Calculated properties

As measured, PbAlO4B (Pnma) has a volume of 11.33 Å³/atom (diffraction). With r²SCAN, at 300 K with vibrations, we obtain for alpha-PbAlO4B a cell volume per atom of 11.7 Å³/atom. In experiments on TaLiO3 (R3c), the volume is 10.56 Å³/atom (diffraction). With AM05, we obtain for ferroelectric TaLiO3 a cell volume per atom of 10.6 Å³/atom.